Computed values

Within PBE, lorándite TlAsS$_2$ is found to have an enthalpy of formation of -0.3 eV atom⁻¹.

monoclinic CuNb$_3$O$_8$ (P2$_1$/c) was studied in LDA, where its enthalpy of formation equals -2.7 eV atom⁻¹.

Within vdW-DF3-opt2, orthorhombic La$_4$Ni$_3$O$_{10}$ (Cmce) is found to have an enthalpy of formation of -2.6 eV atom⁻¹.

tetragonal Cs$_2$Hg$_6$S$_7$ (P4$_2$nm) was studied in HSEsol, where its enthalpy of formation equals -0.5 eV atom⁻¹.

rocksalt GdN was studied in r²SCAN0, where its enthalpy of formation equals -1.7 eV atom⁻¹. As measured, it has a formation enthalpy of -331 kJ/mol (rock salt).

Within B3LYP, A15 Mo$_3$Ga is found to have an enthalpy of formation of -0.1 eV atom⁻¹. Measurements on it find a formation enthalpy of -66.4 kJ/mol (powder, high-temperature direct synthesis calorimetry).

Within vdW-DF3-opt2, tetragonal LuAu$_2$ (I4/mmm) is found to have an enthalpy of formation of -0.9 eV atom⁻¹.

Within BEEF-vdW, with its ensemble's spread, AuCu3-type YPt$_3$ is found to have an enthalpy of formation of -1.0 eV atom⁻¹. Measurements on it find a formation enthalpy of -347.6 kJ/mol (direct synthesis calorimetry).

L12 CrPt3 (Pm-3m) was studied in optB88-vdW, where its enthalpy of formation equals -0.2 eV atom⁻¹.

Within HSE06+D3, defect chalcopyrite CdIn2Te4 (I-4) is found to have an enthalpy of formation of -0.4 eV atom⁻¹.

orthorhombic PdGe was studied in HSE06+D3, where its enthalpy of formation equals -0.6 eV atom⁻¹.

hexagonal Lu$_5$In$_3$ (P6$_3$/mcm) was studied in AM05, where its enthalpy of formation equals -0.4 eV atom⁻¹.

Within r²SCANh, orthorhombic CsTmCdTe$_3$ (Cmcm) is found to have an enthalpy of formation of -1.3 eV atom⁻¹.

Within revPBE+D3, matlockite-type SrClF (P4/nmm) is found to have an enthalpy of formation of -3.4 eV atom⁻¹.

Within r²SCAN+D3, cubic GdIn$_3$ (Pm$\bar{3}$m) is found to have an enthalpy of formation of -0.5 eV atom⁻¹.

FeB-type YPt was studied in HSE06+D3, where its enthalpy of formation equals -1.3 eV atom⁻¹. When it is measured, the formation enthalpy is -208 kJ/mol (powder, direct synthesis calorimetry at 1473 K).

rhombohedral K$_3$B$_6$O$_{10}$Br (R3m) was studied in r²SCANh, where its enthalpy of formation equals -2.6 eV atom⁻¹.

Within PBE0, rocksalt TiN is found to have an enthalpy of formation of -1.8 eV atom⁻¹. Experiment gives it a formation enthalpy of -338.1 kJ/mol, or -1.752 eV/atom (cubic, 298 K).

CsCl-type TmZn was studied in RPBE, where its enthalpy of formation equals -0.3 eV atom⁻¹.

Within rev-vdW-DF2, Mg7Si4O14(OH)2 (C2) is found to have an enthalpy of formation of -2.8 eV atom⁻¹.

ZnS2 (Pa-3) was studied in LDA, where its enthalpy of formation equals -0.5 eV atom⁻¹.

Within vdW-DF2, hexagonal WC is found to have an enthalpy of formation of 0.0 eV atom⁻¹. As measured, WC (P-6m2) has a formation enthalpy of -41 kJ/mol (hexagonal).

Within PBEsol, tetragonal TiAu$_2$ (I4/mmm) is found to have an enthalpy of formation of -0.5 eV atom⁻¹.

Within r²SCAN+U, orthorhombic GdFeO₃ (Pnma) is found to have an enthalpy of formation of -2.8 eV atom⁻¹. In the lab, it shows a formation enthalpy of -1360 kJ/mol, or -2.82 eV/atom (298.15 K, solid-state electrochemical cells and DSC).